[GGA-PBEsol] CaSb₂ (Cmcm): bulk modulus B_0 = 47 GPa [expt.: CaSb2 (P21/m): bulk modulus = 34.7 GPa (powder, synchrotron X-ray diffraction in a diamond anvil cell)]
[GGA-PBEsol] MoNb6In (Pm-3): bulk modulus B_0 = 188 GPa
[GGA-PBEsol] AuGaO₂ (R3̄m): bulk modulus B_0 = 175 GPa
[PET-OMat-S (machine-learned potential)] CaZrSb (P4/nmm): bulk modulus B_0 = 57 GPa